Computed values

tetragonal Pt5AlSi [P4/mmm, tetragonal] by r2SCAN+SOC -> average volume per atom 15.0 Å3/atom
GeSi7C2 [R3m] by HSE06 -> average volume per atom 16.3 Å3/atom
tetragonal YBaCuFeO5 [P4mm, tetragonal] by PET-OMat-S (machine-learned potential) (remark: not the ground state) -> average volume per atom 13.5 Å3/atom
orthorhombic LaIrRh [Imma, orthorhombic] by HISS -> average volume per atom 18.5 Å3/atom
CdAlSbSe [R3m], -3.6% biaxial strain in the (0001) plane by PET-OMat-S (machine-learned potential) -> average volume per atom 28.5 Å3/atom
Ir5Pt [P4/mmm] by PBEsol -> average volume per atom 14.2 Å3/atom
cubic magnesium polonide [F-43m, cubic] by OFR2 -> average volume per atom 35.8 Å3/atom
cubic ordered AlSb0.25As0.75 [P-43m, cubic] by r2SCAN -> average volume per atom 24.4 Å3/atom
rhombohedral Y2Sc2AlN5 [R3m, rhombohedral], +2% uniaxial strain along [1-100] by HSE06 -> average volume per atom 12.1 Å3/atom
rhombohedral Hf2Mn3Fe [R-3m, rhombohedral] by HSEsol (remark: doubtful) -> average volume per atom 16.7 Å3/atom
tetragonal Nb5Mo3 [P4/mmm, tetragonal], at 4.5 GPa by r2SCAN+SOC -> average volume per atom 16.6 Å3/atom
hexagonal titanium monoxide [P-62m, hexagonal], +4.5% biaxial strain in the (0001) plane by HSE06 -> average volume per atom 10.7 Å3/atom [lab value: unstrained TiO (Fm-3m): volume = 9.89 Å³/atom (diffraction)]